- Be2Pb2AsP3 (C2): HSE06 hybrid DFT computed band gap 0.55 eV
- CaC2O4 (calcium oxalate) (Pmna): an optimally tuned hybrid computed band gap 7.37 eV
- pyrite-type magnesium peroxide: GW (G₀W₀@r²SCAN) computed band gap 8.15 eV [measured: MgO2 (Pa-3): optical gap 4.41 eV (nanostructure, UV-Vis absorption)]
- Ga3MgNi4 (R-3m): r2SCAN meta-GGA computed band gap 0.00 eV
- N3Pb4Sc10 (I4/mmm): r2SCAN meta-GGA computed band gap 0.00 eV
- chalcopyrite zinc germanium arsenide (I-42d): HSE06 hybrid DFT computed band gap 1.04 eV [measured: band gap 1.15 eV (chalcopyrite, 300 K)]
- As2CaP (P-1): HSE06 hybrid DFT computed band gap 0.26 eV
- cubic perovskite strontium cobaltite (Pm-3m): r2SCAN meta-GGA computed band gap 0.00 eV
- Ca2CdAs2 (Cm): HSE06 hybrid DFT computed band gap 1.38 eV [measured: band gap 1.0 eV (UV/vis absorption)]
- α-quartz-type gallium arsenate: HSE06 hybrid DFT computed band gap 5.41 eV
- NiTe2V (Pmna): r2SCAN meta-GGA computed band gap 0.00 eV
- Pt5Sc4Sr (P4/mmm): r²SCAN+rVV10 computed band gap 0.00 eV
- CdO5Se2 (C2/c): r²SCAN+rVV10 computed band gap 3.61 eV
- BiF4K (P4/mmm): G0W0 with spin-orbit coupling computed band gap 5.98 eV
- C4MnSc3 (Immm): r2SCAN meta-GGA computed band gap 0.00 eV
- InO2Rb (R-3m): r2SCAN meta-GGA computed band gap 2.77 eV
- Al3Cu2 (P-3m1): r2SCAN meta-GGA computed band gap 0.00 eV
- O6Si2Zr (C2/c): HSE06 hybrid DFT computed band gap 6.79 eV
- Fe12GaSi3 (R-3m): r2SCAN meta-GGA computed band gap 0.00 eV
- Mg2CdO3 (P-3m1): G0W0 with spin-orbit coupling computed band gap 4.34 eV
- Cd4Sn2Sr (Cmmm): r2SCAN meta-GGA computed band gap 0.00 eV
- half-Heusler PtSbSc: DD-RSH-CAM with spin-orbit coupling computed band gap 0.61 eV
- BeCdP4Sn2 (I-4): r2SCAN meta-GGA computed band gap 1.17 eV
- GaIn2Te4Tl (I222): HSE06 hybrid DFT computed band gap 0.71 eV
- Cs2H8Mg3 (C2/m): r2SCAN meta-GGA computed band gap 3.22 eV
- ordered CdSe0.25S0.75 (Pmn2_1): r2SCAN meta-GGA computed band gap 1.48 eV
- chalcopyrite As2MgSn: an optimally tuned hybrid with spin-orbit coupling computed band gap 1.28 eV
- alpha-YSF (P4/nmm): an optimally tuned hybrid with spin-orbit coupling computed band gap 2.78 eV
- CaK2O6Se2 (R-3m): HSE06 hybrid DFT computed band gap 5.79 eV
- CrB-type VB (Cmcm): r²SCAN+rVV10 computed band gap 0.00 eV [measured: band gap 0 eV (metallic, no gap)]
- rock-salt magnesium selenide (Fm-3m): r2SCAN meta-GGA computed band gap 2.47 eV [measured: MgSe (zinc blende, F-43m): band gap 4.05 eV (300 K)]
- YF3 (yttrium fluoride) (P-3c1): evGW0 computed band gap 12.64 eV